MACE-MPA-0 (machine-learned potential) run on orthorhombic Rb4AuBr3 (space group Cmmm, no. 65) finished: volume = 42.3 Å³ per atom
r²SCAN run on monoclinic Cu2Ga2Se3S (space group C2, no. 5), at 1 GPa finished: volume = 20.7 Å³ per atom
HSE run on PbSi2CGe2 (space group P3m1) finished: volume = 20.3 Å³ per atom
PET-OMat-S (machine-learned potential) run on hexagonal SnGe (space group P-6m2, no. 187), uniaxially strained by +1.5% along [0001] finished: volume = 30.4 Å³ per atom
LDA run on orthorhombic S (space group C2221, no. 20), -0.75% (001) biaxial strain finished: volume = 21.7 Å³ per atom [measured: unstrained S (Fddd): volume = 25.32 Å³/atom (diffraction)]
HSE run on orthorhombic Ag3AuCu2Sn2 (space group Amm2, no. 38) finished: volume = 17.6 Å³ per atom
HSE run on tetragonal HfZrMoZn (space group P4mm, no. 99) finished: volume = 18.6 Å³ per atom
r²SCAN run on tetragonal LiCuGa2Se4 (space group I-42m, no. 121), uniaxially strained by +0.5% along [100] finished: volume = 22.3 Å³ per atom